First-principles data

MACE-MPA-0+D3(BJ) (machine-learned potential) gives ZnSnPSb [No. 24] (same cell size and shape as ZnSnPAs) a compression modulus of 93 GPa. rev-vdW-DF2 gives PbSi3C [No. 12] (at a pressure of 4 GPa) a unit cell dimension a of 11.08 Å, a length of lattice vector b of 3.063 Å, a lattice parameter c of 11.54 Å, a mass per unit volume of 5.801 g/cm³, a mean nearest-neighbor separation of 2.090 Å and a shortest center-to-vertex distance in the C coordination polyhedron of 1.552 Å. DFT-PBE gives LaLuAl2O6 [No. 155] an average volume per atom of 11 Å³ per atom. When LiIrGa2 (Fm-3m) is measured, the volume is 13.53 Å³/atom (diffraction). MACE-MPA-0 (machine-learned potential) predicts that Heusler LiIrGa2 has an average volume per atom of 14 Å³ per atom. In experiments on NiSi2 (Fm-3m), the volume is 13.17 Å³/atom (diffraction). DFT-PBEsol predicts that NiSi2 (nickel disilicide) [No. 140] has an average volume per atom of 12 Å³ per atom. MACE-MPA-0 (machine-learned potential) predicts that Sn3N4 (tin nitride) [No. 220] (remark: without LO-TO splitting) has a highest phonon wavenumber at q = 0 (without LO–TO splitting) of 655 cm-1. DFT (r2SCAN) gives NbP (niobium phosphide) [No. 109] (uniaxial ε_[110] = +1.6%, ε⊥ = 0) a strain energy of 5.101 meV per atom and a uniaxial stress σ (positive in tension) of 6.559 GPa. SevenNet-l3i5 (machine-learned potential) predicts that Ni4AuAgSn4 [No. 6] has an E_f of -0.2 eV per atom. Experimentally, KMgF3 (Pm-3m) has a density of 3.188 g/cm³ (cubic perovskite, 293 K, X-ray density) and a = 4.01 Å (perovskite, cubic perovskite cell). DFT-PBE gives cubic perovskite potassium magnesium fluoride [No. 221] a mass per unit volume of 3.009 g/cm³, a mean nearest-neighbor separation of 2.193 Å, a unit cell dimension a of 4.051 Å and a ⟨d⟩ from the Mg site to its 6 NNs of 2.025 Å. CHGNet 0.3.0 (machine-learned potential) gives Al2NP [No. 160] (remark: doubtful: it relaxed to a cell whose proportions differ from the given one's by over 8%) a lowest q = 0 optical phonon frequency ν_opt (minus sign if imaginary) of 123.4 cm-1. DFT-PBEsol predicts that Ga2AlP3 [No. 119] has a unit cell dimension a of 3.855 Å, a lattice parameter c of 16.33 Å, a mass per unit volume of 3.548 g/cm³ and a mean nearest-neighbor separation of 2.359 Å. MACE-MPA-0 (machine-learned potential) predicts that YScInN3 [No. 6] has an average volume per atom of 13 Å³ per atom. DFT (r2SCAN) gives PbBiFeTiO6 [No. 44] ((100)-plane biaxial strain: -1%) a longest center-to-vertex distance in the Pb coordination polyhedron of 2.800 Å and a lattice strain perpendicular to the (100) planes of 0.525 %. HSE06@PBE predicts that Ca2BiNbO6 [No. 38] has a calculated band gap of 4.3 eV. PET-OMat-S (machine-learned potential) gives RuCu2Al [R-3m] a lowest q = 0 optical phonon frequency ν_opt (minus sign if imaginary) of 92.41 cm-1. DFT-PBEsol predicts that Cu2Ga2S3Se [No. 5] has a directional harmonic mean hole mass ⟨1/mh*⟩⁻¹ of 0.254 m_e. As measured, SnO2 (tetragonal, P42/mnm) has a formation enthalpy of -580.7 kJ/mol, or -2.006 eV/atom (298 K). DFT-PBE gives SnO2 (tin dioxide) [No. 154] an E_f of -1.3 eV per atom. PET-OMAD-S (machine-learned potential) gives Cd4SSeTe2 [No. 6] (remark: without LO-TO splitting) a highest phonon wavenumber at q = 0 (without LO–TO splitting) of 259 cm-1. DFT-PBEsol gives a free-standing 2D crystal of ordered PtSe1.5S0.5 a unit cell dimension a of 7.305 Å, a mean nearest-neighbor separation of 2.444 Å and a vertical height h between the lowest and highest atoms of 2.672 Å. DFT-PBEsol gives hexagonal sodium bismuthide [No. 194] a lowest q = 0 optical phonon frequency ν_opt (minus sign if imaginary) of 34.14 cm-1. DFT-PBE gives delta-Ni5Ga3 (uniaxial ε_[100] = +3%, ε⊥ = 0) an electronic DOS in a window of about ±0.2 eV centered on the Fermi energy of 0.483 states/eV per atom, a strain energy of 6.546 meV per atom and a uniaxial stress σ (positive in tension) of 5.805 GPa. hybrid DFT (HSE06) predicts that a free-standing 2D crystal of ZnSc2S4 (same cell size and shape as ZnAl2S4) has a calculated band gap of 0.0 eV. DFT-PBEsol predicts that ScGaO3 [P63/mmc] has a directional harmonic mean hole mass ⟨1/mh*⟩⁻¹ of 1.080 m_e. DFT-PBE predicts that SnSi2 [No. 225] has an electronic DOS in a window of about ±0.2 eV centered on the Fermi energy of 0.613 states/eV per atom, an average Fermi velocity of 10.52 10⁵ m/s and a ΔE (vs. I-4m2 phase) of 598.0 meV per atom. PBE+D3(BJ) gives AgCuAs2S2 [Pmn21] (-1% biaxial strain in the (010) plane) an electronic DOS in a window of about ±0.4 eV centered on the Fermi energy of 0.086 states/eV per atom. DFT (r2SCAN) predicts that LaZrNO2 [No. 51] has an electron effective mass of 0.55 m_e. DFT-PBEsol gives ordered Hf0.75Zr0.25O2 [No. 38] (+1% strain applied along the [001] axis) a unit cell dimension a of 3.557 Å, a length of lattice vector b of 7.112 Å, a lattice parameter c of 10.39 Å, a mass per unit volume of 9.536 g/cm³, a mean nearest-neighbor separation of 2.057 Å and a shortest center-to-vertex distance in the Zr coordination polyhedron of 2.067 Å. As measured, SrF2 (Fm-3m) has a density of 4.24 g/cm³ (293 K) and a = 5.78 Å. DFT-PBEsol predicts that fluorite-type strontium fluoride has a mass per unit volume of 4.372 g/cm³, a mean nearest-neighbor separation of 2.493 Å, a unit cell dimension a of 5.757 Å and a ⟨d⟩ from the Sr site to its 8 NNs of 2.493 Å. DFT-PBE gives Pb2NbSnO6 [No. 123] an electronic DOS in a window of about ±0.2 eV centered on the Fermi energy of 0.313 states/eV per atom. When unstrained ZnGeN2 (Pna21) is measured, the volume is 11.40 Å³/atom (diffraction). PET-MAD-S 1.6 (machine-learned potential) predicts that orthorhombic ZnGeN2 [Pna21] (+1% biaxial strain in the (001) plane) has an average volume per atom of 12 Å³ per atom. In experiments on unstrained AlPO4 (phase not stated), the optical gap is 8.1 eV. HSE06@PBE gives alpha-berlinite (aluminum phosphate) ((0001)-plane biaxial strain: -2%) a calculated band gap of 7.5 eV. PBE+D3 predicts that SiO2 (silica) [No. 15] ((001)-plane biaxial strain: -1.5%) has a strain energy of 2.186 meV per atom and a mean in-plane stress (negative in compression) of -1.226 GPa.